Relaxed structures from a DFT study of interstitial N in CdS (F-43m)

They can include metastable forms and reference structures, such as a clean host or a free molecule. Learned potentials proposed many of the starting structures, and made any amorphous part.

A periodic cell (Cd27NS27, charge +5), relaxed in r2SCAN:
55
Lattice="-8.8163 0 8.8163 0 8.8163 8.8163 -8.8163 8.8163 0" pbc="T T T"
Cd -0.04 0.04 0.046
Cd -2.687 2.673 0.222
Cd -6.043 6.06 0.201
Cd -2.683 0.197 2.679
Cd -0.224 2.672 2.684
Cd -8.733 5.849 2.925
Cd -5.851 8.758 2.948
Cd -5.86 2.965 2.986
Cd -2.981 5.85 2.988
S -4.409 4.39 4.419
S -7.328 7.319 4.4
S -10.282 10.254 4.456
Cd -8.76 2.938 5.863
Cd -2.98 2.961 5.866
Cd -11.25 5.949 5.902
Cd -5.867 5.867 5.871
Cd -8.763 8.765 5.858
Cd -2.941 8.757 5.856
Cd -5.925 11.289 5.922
Cd -0.195 6.057 6.046
Cd -6.064 0.195 6.066
S -7.328 4.386 7.334
S -4.39 7.315 7.333
S -13.182 10.263 7.34
S -10.261 13.16 7.314
S -7.44 10.22 7.448
S -10.224 7.448 7.463
Cd -2.918 5.846 8.736
Cd -5.859 2.936 8.76
Cd -8.768 5.845 8.767
Cd -5.852 8.759 8.761
Cd -11.782 8.874 8.884
Cd -8.864 11.775 8.871
S -7.46 7.447 10.224
S -13.174 13.182 10.239
S -10.283 4.444 10.283
S -13.174 7.321 10.294
S -16.096 10.27 10.292
S -10.308 10.309 10.313
S -4.457 10.257 10.283
S -7.309 13.162 10.271
S -10.274 16.079 10.28
Cd -5.908 5.94 11.245
Cd -8.878 8.875 11.784
Cd -11.749 11.763 11.751
S -10.285 7.321 13.18
S -13.178 10.254 13.186
S -7.335 10.267 13.187
S -10.238 13.183 13.179
S -15.633 13.593 13.574
S -13.575 15.663 13.573
N -14.26 14.283 14.258
S -13.577 13.597 15.634
S -10.285 10.269 16.104
S -16.219 16.203 16.224

A periodic cell (Cd27NS27, charge +4, atomic moments summing to 0.7 μB), relaxed in r2SCAN:
55
Lattice="-8.8163 0 8.8163 0 8.8163 8.8163 -8.8163 8.8163 0" pbc="T T T"
Cd -0.047 0.046 0.049
Cd -2.691 2.684 0.221
Cd -6.026 6.038 0.153
Cd -2.684 0.204 2.684
Cd -0.22 2.682 2.692
Cd -8.736 5.846 2.926
Cd -5.854 8.748 2.941
Cd -5.873 2.974 2.987
Cd -2.986 5.874 2.992
S -4.41 4.397 4.418
S -7.329 7.317 4.402
S -10.28 10.261 4.463
Cd -8.75 2.928 5.858
Cd -2.982 2.972 5.878
Cd -11.286 5.922 5.893
Cd -5.873 5.866 5.876
Cd -2.936 8.747 5.857
Cd -8.758 8.762 5.869
Cd -5.903 11.316 5.902
Cd -6.026 0.141 6.027
Cd -0.146 6.035 6.028
S -7.332 4.382 7.337
S -4.393 7.315 7.335
S -13.188 10.259 7.329
S -10.262 13.173 7.314
S -7.428 10.237 7.434
S -10.236 7.434 7.45
Cd -2.92 5.843 8.74
Cd -5.855 2.925 8.751
Cd -8.764 5.855 8.765
Cd -5.863 8.761 8.757
Cd -11.782 8.874 8.878
Cd -8.863 11.781 8.869
S -7.447 7.437 10.235
S -13.175 13.17 10.229
S -10.285 4.453 10.289
S -13.184 7.318 10.283
S -16.101 10.276 10.298
S -10.305 10.307 10.308
S -4.46 10.263 10.284
S -7.308 13.175 10.27
S -10.283 16.084 10.289
Cd -5.895 5.921 11.281
Cd -8.876 8.876 11.783
Cd -11.754 11.758 11.755
S -10.274 7.318 13.189
S -13.175 10.228 13.182
S -7.325 10.262 13.192
S -10.226 13.171 13.178
S -15.661 13.6 13.585
S -13.574 15.675 13.573
N -14.288 14.307 14.286
S -13.59 13.604 15.663
S -10.293 10.277 16.106
S -16.231 16.228 16.236

A periodic cell (Cd27NS27, charge -1), relaxed in r2SCAN with forces of up to 0.10 eV/Å left:
55
Lattice="-8.8163 0 8.8163 0 8.8163 8.8163 -8.8163 8.8163 0" pbc="T T T"
Cd -2.933 0.051 2.933
Cd -5.865 2.993 2.917
Cd -5.922 8.65 2.85
S -4.389 4.449 4.391
S -7.417 7.264 4.424
S -10.259 10.322 4.401
S -4.813 9.629 4.815
Cd -5.872 0.056 5.871
Cd -8.846 2.983 5.869
Cd -2.915 2.992 5.864
Cd -5.895 5.888 5.896
Cd -11.7 5.985 5.899
Cd -2.857 8.638 5.928
Cd -8.689 8.918 5.854
S -10.213 7.471 7.336
S -13.216 10.34 7.338
S -7.266 10.455 7.274
S -7.367 4.406 7.367
S -4.42 7.252 7.431
S -10.27 13.244 7.365
Cd -5.851 8.914 8.694
Cd -8.824 0.065 8.821
Cd -11.746 2.973 8.781
Cd -5.869 2.985 8.841
Cd -14.729 5.94 8.841
Cd -8.805 5.953 8.803
Cd -11.708 8.907 8.801
Cd -8.807 11.735 8.812
Cd -11.739 14.673 8.873
S -10.246 4.423 10.248
S -13.15 7.349 10.206
S -7.334 7.467 10.218
S -16.133 10.279 10.298
S -4.398 10.323 10.264
S -10.34 10.393 10.343
S -7.364 13.248 10.278
S -13.255 13.279 10.293
S -10.279 16.197 10.287
Cd -8.781 2.972 11.744
Cd -11.719 5.905 11.718
Cd -5.896 5.979 11.699
Cd -8.801 8.906 11.708
Cd -8.864 14.681 11.753
Cd -11.864 11.807 11.873
S -10.206 7.35 13.152
S -7.338 10.34 13.219
S -16.255 13.397 13.151
S -13.219 16.211 13.221
N -13.291 11.232 13.309
S -10.291 13.286 13.259
Cd -8.839 5.939 14.727
Cd -14.652 12.169 14.658
S -10.304 10.276 16.132
S -16.167 16.223 16.167
S -13.149 13.403 16.26

A periodic cell (Cd27NS27, charge -1), relaxed in r2SCAN:
55
Lattice="-8.8163 0 8.8163 0 8.8163 8.8163 -8.8163 8.8163 0" pbc="T T T"
Cd -0.045 2.907 2.921
Cd -11.582 8.95 2.923
Cd -2.971 5.878 2.974
Cd -5.918 8.814 2.99
S -4.441 4.404 4.454
S -7.379 7.334 4.467
S -10.257 10.358 4.52
Cd -11.513 5.803 5.928
Cd -5.904 5.881 5.942
Cd -8.821 8.837 5.949
Cd -2.964 8.805 5.923
Cd -5.893 11.777 5.923
Cd -11.817 11.759 5.966
Cd -8.913 14.644 5.967
S -13.317 10.199 7.31
S -7.359 4.364 7.385
S -4.423 7.33 7.415
S -10.277 7.389 7.447
S -7.34 10.294 7.422
S -10.398 13.216 7.473
Cd -8.851 5.833 8.821
Cd -11.829 8.839 8.849
Cd -14.677 11.717 8.844
Cd -2.977 11.766 8.801
Cd -5.889 14.685 8.797
Cd -8.794 17.582 8.811
Cd -5.877 8.817 8.887
Cd -8.862 11.75 8.863
Cd -11.851 14.698 9.008
S -7.469 7.38 10.229
S -10.331 4.393 10.304
S -13.269 7.33 10.322
S -16.185 10.256 10.303
S -10.374 10.303 10.32
S -4.386 10.296 10.32
S -7.323 13.19 10.291
S -10.205 16.125 10.278
S -13.392 13.237 10.395
Cd -8.875 8.84 11.763
Cd -5.898 11.733 11.796
Cd -11.832 11.821 11.797
Cd -8.803 14.652 11.775
Cd -6.242 5.87 11.851
S -12.509 15.76 12.802
S -7.347 10.23 13.222
S -10.155 13.067 13.226
S -10.313 7.331 13.261
S -13.254 10.274 13.275
S -16.337 13.096 13.335
N -14.107 15.956 13.268
Cd -14.694 17.448 14.61
Cd -8.753 11.646 14.734
S -13.184 13.261 16.132
S -10.296 10.257 16.206
S -16.215 16.102 16.183

A periodic cell (Cd27NS27, charge +2, atomic moments summing to 0.6 μB), relaxed in r2SCAN with forces of up to 0.34 eV/Å left:
55
Lattice="-8.8163 0 8.8163 0 8.8163 8.8163 -8.8163 8.8163 0" pbc="T T T"
Cd -2.831 5.716 2.932
Cd -0.204 3.013 3.037
Cd -5.538 7.983 3.241
S -4.447 4.415 4.42
S -10.373 10.266 4.433
S -7.483 7.243 4.478
Cd -6.004 11.769 5.809
Cd -2.965 2.964 5.894
Cd -5.963 5.811 5.931
Cd -8.876 8.863 5.899
S -10.332 7.328 7.306
S -4.468 7.384 7.268
S -7.392 10.305 7.324
S -10.32 13.289 7.33
S -7.447 4.335 7.372
S -13.257 10.27 7.377
Cd -5.513 3.375 8.521
Cd -0.222 8.752 8.616
Cd -5.947 14.629 8.732
Cd -8.864 5.923 8.791
Cd -2.879 6.071 8.767
Cd -11.737 8.817 8.806
Cd -5.92 8.851 8.784
Cd -8.864 11.798 8.781
Cd -3.064 11.771 8.755
S -10.28 4.311 10.165
S -13.097 7.116 10.164
S -7.393 7.367 10.231
S -10.32 10.302 10.261
S -4.458 10.297 10.254
S -7.377 13.224 10.268
S -13.136 13.419 10.297
S -10.262 16.277 10.335
S -15.001 10.281 10.647
N -16.498 10.311 10.694
Cd -5.946 5.967 11.735
Cd -8.839 8.839 11.715
Cd -11.746 11.809 11.694
Cd -5.896 11.779 11.736
Cd -8.886 14.646 11.702
Cd -3.046 8.864 11.757
S -13.455 10.269 12.969
S -10.345 7.368 13.171
S -7.373 10.293 13.181
S -10.341 13.219 13.217
S -16.236 13.261 13.158
S -13.284 16.186 13.227
Cd -11.842 8.85 14.59
Cd -8.848 11.743 14.608
Cd -8.847 5.946 14.668
Cd -5.92 8.875 14.657
Cd -11.814 14.717 14.658
S -13.299 13.187 16.048
S -10.39 10.322 16.067
S -16.178 16.227 16.178

A periodic cell (Cd27NS27, charge +5), relaxed in HSE06 with forces of up to 0.11 eV/Å left:
55
Lattice="-8.8163 0 8.8163 0 8.8163 8.8163 -8.8163 8.8163 0" pbc="T T T"
Cd -0.043 0.046 0.047
Cd -2.668 2.659 0.237
Cd -6.077 6.087 0.241
Cd -2.659 0.212 2.66
Cd -0.237 2.658 2.669
Cd -8.733 5.859 2.929
Cd -5.862 8.753 2.945
Cd -5.856 2.967 2.986
Cd -2.984 5.85 2.989
S -4.412 4.396 4.42
S -7.328 7.32 4.405
S -10.278 10.255 4.45
Cd -8.753 2.936 5.87
Cd -2.981 2.965 5.861
Cd -11.2 5.942 5.903
Cd -5.87 5.867 5.873
Cd -8.761 8.764 5.856
Cd -2.94 8.752 5.865
Cd -5.921 11.236 5.919
Cd -6.09 0.23 6.091
Cd -0.235 6.085 6.079
S -7.331 4.39 7.336
S -4.396 7.318 7.332
S -13.185 10.269 7.341
S -10.27 13.166 7.324
S -7.442 10.218 7.448
S -10.22 7.45 7.464
Cd -2.923 5.857 8.737
Cd -5.867 2.934 8.755
Cd -8.768 5.845 8.767
Cd -5.85 8.762 8.76
Cd -11.784 8.876 8.884
Cd -8.867 11.777 8.874
S -7.462 7.452 10.219
S -13.173 13.177 10.235
S -10.281 4.441 10.283
S -13.178 7.326 10.296
S -16.101 10.27 10.289
S -10.306 10.307 10.311
S -4.447 10.257 10.281
S -7.318 13.168 10.28
S -10.27 16.083 10.276
Cd -5.906 5.937 11.194
Cd -8.88 8.877 11.786
Cd -11.748 11.757 11.75
S -10.287 7.326 13.182
S -13.178 10.243 13.184
S -7.337 10.272 13.189
S -10.233 13.179 13.178
S -15.609 13.581 13.567
S -13.571 15.635 13.569
N -14.248 14.266 14.245
S -13.571 13.585 15.609
S -10.282 10.27 16.106
S -16.217 16.202 16.222

A periodic cell (Cd27NS27, charge +4, net moment 1 μB), relaxed in HSE06 with forces of up to 0.13 eV/Å left:
55
Lattice="-8.8163 0 8.8163 0 8.8163 8.8163 -8.8163 8.8163 0" pbc="T T T"
Cd -0.05 0.049 0.053
Cd -2.676 2.67 0.229
Cd -6.04 6.05 0.161
Cd -2.667 0.213 2.668
Cd -0.228 2.668 2.677
Cd -8.74 5.857 2.928
Cd -5.866 8.75 2.941
Cd -5.875 2.972 2.983
Cd -2.983 5.876 2.988
S -4.411 4.398 4.418
S -7.333 7.321 4.408
S -10.276 10.259 4.449
Cd -8.752 2.928 5.868
Cd -2.977 2.97 5.879
Cd -11.273 5.914 5.888
Cd -5.875 5.869 5.878
Cd -2.936 8.75 5.868
Cd -8.759 8.764 5.867
Cd -5.898 11.302 5.897
Cd -6.038 0.15 6.039
Cd -0.155 6.047 6.041
S -7.334 4.388 7.339
S -4.399 7.319 7.337
S -13.196 10.263 7.335
S -10.264 13.184 7.323
S -10.229 7.421 7.436
S -7.415 10.231 7.421
Cd -2.922 5.855 8.744
Cd -5.866 2.926 8.754
Cd -8.765 5.854 8.766
Cd -5.86 8.763 8.758
Cd -11.776 8.868 8.872
Cd -8.858 11.777 8.863
S -7.433 7.425 10.229
S -13.177 13.172 10.221
S -10.282 4.441 10.286
S -13.193 7.325 10.285
S -16.111 10.275 10.296
S -10.306 10.308 10.309
S -4.446 10.262 10.281
S -7.317 13.186 10.273
S -10.279 16.094 10.286
Cd -5.89 5.912 11.269
Cd -8.87 8.87 11.778
Cd -11.758 11.762 11.761
S -10.277 7.326 13.198
S -13.179 10.219 13.185
S -7.331 10.265 13.199
S -10.218 13.172 13.181
S -15.656 13.596 13.585
S -13.573 15.667 13.573
N -14.289 14.306 14.287
S -13.589 13.601 15.658
S -10.29 10.276 16.115
S -16.236 16.233 16.24

A periodic cell (Cd27NS27, charge +5), relaxed in DD-RSH-CAM:
55
Lattice="-8.8163 0 8.8163 0 8.8163 8.8163 -8.8163 8.8163 0" pbc="T T T"
Cd -0.039 0.042 0.044
Cd -2.679 2.67 0.23
Cd -6.084 6.093 0.256
Cd -2.669 0.205 2.671
Cd -0.229 2.67 2.681
Cd -8.733 5.855 2.928
Cd -5.859 8.75 2.943
Cd -5.852 2.967 2.986
Cd -2.984 5.848 2.989
S -4.413 4.397 4.421
S -7.33 7.321 4.404
S -10.279 10.257 4.453
Cd -8.751 2.933 5.866
Cd -2.981 2.965 5.858
Cd -11.186 5.943 5.905
Cd -5.87 5.865 5.874
Cd -2.938 8.749 5.862
Cd -8.761 8.765 5.861
Cd -5.921 11.219 5.92
Cd -6.095 0.243 6.097
Cd -0.249 6.091 6.086
S -7.332 4.39 7.338
S -4.395 7.319 7.334
S -13.18 10.269 7.339
S -10.27 13.162 7.321
S -10.221 7.457 7.47
S -7.45 10.223 7.456
Cd -2.922 5.852 8.736
Cd -5.863 2.931 8.753
Cd -8.769 5.848 8.769
Cd -5.854 8.764 8.761
Cd -11.783 8.879 8.887
Cd -8.872 11.777 8.878
S -7.468 7.459 10.219
S -13.172 13.176 10.237
S -10.282 4.445 10.284
S -13.173 7.326 10.294
S -16.1 10.272 10.29
S -10.308 10.309 10.313
S -4.45 10.258 10.282
S -7.316 13.163 10.28
S -10.271 16.082 10.276
Cd -5.908 5.939 11.18
Cd -8.883 8.879 11.785
Cd -11.748 11.756 11.75
S -10.286 7.325 13.177
S -13.175 10.244 13.181
S -7.335 10.271 13.183
S -10.234 13.177 13.176
S -15.588 13.584 13.569
S -13.573 15.613 13.571
N -14.242 14.261 14.239
S -13.574 13.589 15.587
S -10.284 10.272 16.105
S -16.209 16.196 16.214

A periodic cell (Cd27NS27, charge +4, net moment 1 μB), relaxed in DD-RSH-CAM with forces of up to 0.30 eV/Å left:
55
Lattice="-8.8163 0 8.8163 0 8.8163 8.8163 -8.8163 8.8163 0" pbc="T T T"
Cd -0.047 0.045 0.049
Cd -2.688 2.682 0.22
Cd -6.04 6.051 0.162
Cd -2.679 0.204 2.68
Cd -0.219 2.68 2.69
Cd -8.739 5.855 2.926
Cd -5.864 8.749 2.939
Cd -5.874 2.971 2.982
Cd -2.982 5.875 2.987
S -4.411 4.398 4.418
S -7.334 7.322 4.407
S -10.276 10.259 4.449
Cd -8.752 2.925 5.866
Cd -2.976 2.969 5.878
Cd -11.273 5.912 5.887
Cd -5.875 5.869 5.879
Cd -2.934 8.748 5.867
Cd -8.759 8.764 5.869
Cd -5.897 11.303 5.896
Cd -6.039 0.151 6.04
Cd -0.156 6.048 6.042
S -7.335 4.388 7.34
S -4.399 7.32 7.338
S -13.194 10.262 7.333
S -10.263 13.182 7.321
S -10.23 7.422 7.436
S -7.415 10.233 7.421
Cd -2.92 5.853 8.743
Cd -5.864 2.923 8.754
Cd -8.766 5.855 8.767
Cd -5.862 8.764 8.759
Cd -11.774 8.868 8.873
Cd -8.858 11.775 8.864
S -7.434 7.426 10.23
S -13.176 13.171 10.219
S -10.282 4.44 10.285
S -13.191 7.324 10.283
S -16.113 10.277 10.298
S -10.306 10.31 10.31
S -4.446 10.262 10.28
S -7.315 13.184 10.271
S -10.281 16.096 10.287
Cd -5.889 5.911 11.27
Cd -8.87 8.87 11.776
Cd -11.759 11.762 11.761
S -10.276 7.325 13.196
S -13.178 10.217 13.184
S -7.33 10.264 13.197
S -10.216 13.172 13.18
S -15.651 13.599 13.587
S -13.575 15.662 13.575
N -14.29 14.307 14.289
S -13.59 13.603 15.653
S -10.292 10.279 16.117
S -16.234 16.23 16.237
